With DFT-r2SCAN, we obtain for the RhAcSi(110) surface in P213 an E_vac − EF of 2.60 eV.

With r²SCAN+D4, we obtain for CdI2-type PtO2 a net spin moment of 0.00 μB/atom.

With DFT-r2SCAN, we obtain for SrO2 in Immm an atomic volume of 15.2 A^3/atom. In the lab, SrO2 (I4/mmm) shows a volume of 13.76 Å³/atom (diffraction).

With DFT-HSE06, we obtain for ⅔ F + ⅓ H on diamond (111) at −1.7% strain an E_vac − E_VBM of 7.21 eV and an electron affinity χ of 1.87 eV.